| formula | symmetry | functional | remark | magnetization M [μ_B/atom] | experiment |
|---|---|---|---|---|---|
| Ca3Sn2O7 | Cmc2_1 | r2SCANh | - | 0.00 | - |
| Ca3(AsO4)2 | R-3m | r2SCAN+rVV10 | - | 0.00 | - |
| κ-carbide Co3AlC | - | r2SCAN meta-GGA | - | 0.57 | - |
| Ti8C3N2 | R-3m | r2SCAN meta-GGA | - | 0.00 | - |
| BiZrO4 | P-1 | r2SCAN meta-GGA | - | 0.00 | - |
| Ti5Sn | Cmcm | r2SCAN meta-GGA | - | 0.01 | - |
| CsTa(PO4)2 | P-3m1 | r2SCAN meta-GGA | - | 0.00 | - |
| L10 PdZn | - | r2SCAN+rVV10 | - | 0.00 | - |
| Ge5Te6 | R-3m | r2SCAN+rVV10 | - | 0.00 | - |
| Sc2CuSi2 | C2/m | r2SCAN meta-GGA | the magnetic order is undecided | 0.08 | - |
| Ti6C3O2 | C2/m | r2SCAN meta-GGA | - | 0.00 | - |
| Cr2Rh2C | R-3m | r2SCAN meta-GGA | - | 0.00 | - |
| Zr5Sn3O | P63/mcm | r2SCAN meta-GGA | - | 0.00 | - |
| ZnAlAsS | R3m | HSEsol | - | 0.00 | - |
| MgGa | I41/a | r2SCAN meta-GGA | - | 0.00 | - |
| TlCrO3 | Pnma | r2SCAN meta-GGA | - | 0.00 | - |
| RbCu2Br3 | Cmcm | r2SCAN+rVV10 | - | 0.00 | - |
| Li2BaTe2 | I4/mmm | r2SCAN meta-GGA | - | 0.00 | - |
| Th2Fe17 | R-3m | r2SCAN meta-GGA | - | 2.23 | saturation moment per atom 1.6 μB (powder, 5 K, SQUID magnetometry up to 5.5 T) |
| γ-Nb5Si3 | - | r2SCAN meta-GGA | - | 0.00 | - |
| NiSn | P6_3/mmc | r2SCAN meta-GGA | - | 0.00 | - |
| Ba2Ti5O9 | Pmm2 | r2SCAN+U | - | 0.00 | - |
| Ti5TaCo4 | P4/mmm | r2SCAN meta-GGA | the magnetic order is undecided | 0.33 | - |
| NdFe6Ga6 | Immm | r2SCAN meta-GGA | 4f moments left out | 1.03 | - |
| Ca2FeIrO6 double perovskite | - | r2SCAN+U | - | 0.00 | - |
| BaB2Se6 | Cmce | r2SCAN meta-GGA | - | 0.00 | - |
| Rb5TlSe4 | Pmmn | r2SCAN+rVV10 | - | 0.00 | - |
| ZrVMo | Imma | r2SCAN meta-GGA | - | 0.00 | - |
| KIrAs | P4/nmm | rev-vdW-DF2 | - | 0.00 | - |
| Cs3Ag3As2 | R-3m | r2SCAN meta-GGA | - | 0.00 | - |
| Cs2PbBr4 | I4/mmm | r2SCAN+rVV10 | - | 0.00 | - |
| cubic antiperovskite La3AlN | - | r2SCAN meta-GGA | - | 0.00 | - |